DFT results

When Al₄NbZr (F4̄3m, no. 216) is calculated with r2SCAN, the V/N is 16.6 Å³/atom.
We ran HSE06 on ordered W₀.₅Mo₀.₅Si₁.₇₅Ge₀.₂₅ (I4mm, no. 107) (under an applied pressure of 4.5 GPa) and found that its V/N is 13.2 Å³/atom.
When AuCs₄Br₃ (Cmmm, no. 65) is calculated with r2SCAN, the V/N is 48.8 Å³/atom.
We ran MS1 on SrHfPd2Al (I-4m2) and found that its V/N is 21.7 Å³/atom.
When CdSr₂Cl₆ (P3̄1m, no. 162) (under an applied pressure of 1.5 GPa) is calculated with rVV10, the V/N is 27.5 Å³/atom.
We ran PET-OMAD-S (machine-learned potential) on Y₂CS (R3m, no. 160) ((112̄0) in-plane biaxial strain of -1.5%) and found that its V/N is 18.1 Å³/atom.
We ran PBEsol on CrC₂ (P6/mmm, no. 191) (remark: not the ground state) and found that its V/N is 7.7 Å³/atom.
We ran HSE06 on Ta2W4Mo (R-3m) (-0.8% uniaxial strain along [0001]) and found that its V/N is 16.2 Å³/atom.
We ran HSE06 on orthorhombic AgCNS and found that its V/N is 22.1 Å³/atom. Measurements on it find a volume of 20.16 Å³/atom (diffraction).
We ran WC on Li2Ba2ZrS5 (C2/m) (+0.5% biaxial strain in the (001) plane) and found that its V/N is 23.0 Å³/atom.
When Ca2Ge (Fm-3m) (+0.75% biaxial strain in the (001) plane) is calculated with r2SCAN, the V/N is 31.2 Å³/atom. Experiment gives unstrained Ca2Ge (P63mc) a volume of 31.39 Å³/atom (diffraction).
When zinc blende Si₀.₅Ge₀.₅ (F4̄3m, no. 216) ((111) in-plane biaxial strain of +1%) is calculated with GFN1-xTB (tight binding), the V/N is 23.5 Å³/atom.
We ran rev-vdW-DF2 on Mo₂TiWS₈ (P6̄m2, no. 187) and found that its V/N is 18.3 Å³/atom.
We ran PET-OMat-S (machine-learned potential) on Pt₂TiMg (P4/mmm, no. 123) and found that its V/N is 15.9 Å³/atom.
When 3R-copper(I) aluminate is calculated with PBEsol, the V/N is 9.9 Å³/atom. Experimentally, it has a volume of 10.04 Å³/atom (diffraction).
When Rh3Co2 (I4/mmm) is calculated with PBEsol, the V/N is 12.3 Å³/atom.